DFT results

beta′-Ni2TiAl by PBEsol => lowest zone-center optical phonon frequency (negative if imaginary) 117.5 cm⁻¹
hexagonal tungsten mononitride (P-6m2), biaxially strained by +3% in the (0001) plane by PBE => average band velocity magnitude at EF 6.732 10⁵ m/s, E_strain 32.16 meV/atom, mean biaxial stress (tension positive) 17.15 GPa
nickel (Ni) by r2SCAN => DOS near EF (about ±0.2 eV) 1.298 states/eV per atom, average band velocity magnitude at EF 3.389 10⁵ m/s, spin polarisation in the vicinity of the Fermi level -78.08 %, Hill shear modulus 105.7 GPa, polycrystalline Young's modulus (Hill) 272.3 GPa, C11 302.8 GPa [experimental value: shear modulus = 73 GPa (approximate, depends on sample preparation), Young's modulus = 207 GPa (fcc, average), C11 = 250 GPa (single crystal, 298 K, demagnetised)]
In2AlAsSb2 (Imm2), at p = 1.5 GPa by r2SCAN => longest Al bond length in the first coordination shell 2.642 Å, volume change -2.704 %
chalcopyrite zinc germanium diarsenide (I-42d), biaxially strained by -1% in the (110) plane by PBE+D3(BJ) (remark: doubtful: the gap is so narrow that the bands may be crossed or inverted) => computed Eg 0.10 eV [experimental value: unstrained ZnGeAs2 (I-42d): band gap = 1.15 eV]
K2PtC2 (P-3m1), +2% biaxial strain in (0001), no Poisson relaxation by GLLB-SC (remark: doubtful: the differences between the cells may be largely numerical noise or rounding) => electron effective mass 0.37 m₀
MgZn4S5 (I-4m2) by PBEsol (remark: doubtful: it includes the strain energy of another functional's geometry) => heat of formation -0.93 eV/atom
Sc10Ge3Si3 (P-62m) by PBE => average volume per atom 19.9 Å3/atom
NaLiMn2O4 (Imma) by PBE+U => total magnetic moment per atom 1.00 μB per atom
CoAg2Cu (P2/m), biaxially strained by -1.6% in the (010) plane by PBEsol (remark: doubtful) => mean biaxial stress (tension positive) -4.090 GPa
TiGeO4 (Cmmm), lattice fixed to that of SnGeO4 by r2SCAN => lowest zone-center optical phonon frequency (negative if imaginary) -71.14 cm⁻¹
hexagonal diyttrium dioxide sulfide (P-3m1) by PBE => computed Eg 3.00 eV [experimental value: band gap = 4.6 eV]
β-zirconium by r2SCAN => DOS near EF (about ±0.2 eV) 1.788 states/eV per atom, average band velocity magnitude at EF 4.100 10⁵ m/s
MgZn2O3 (P3m1), biaxially strained by +0.75% in the (0001) plane by PBE => computed Eg 1.20 eV [experimental value: MgZn2O3 (alloy, P63mc): band gap = 3.99 eV (film, optical transmission)]
magnesium zirconium trioxide (MgZrO3) (Cm), biaxially strained by -3.6% in the (001) plane by r2SCAN => reciprocal of the direction-averaged inverse hole effective mass 1.588 m₀, mean biaxial stress (tension positive) -11.12 GPa
Ru3Ni (Pmmm), +2% biaxial strain in (001), no Poisson relaxation by LDA => computed Eg 0.00 eV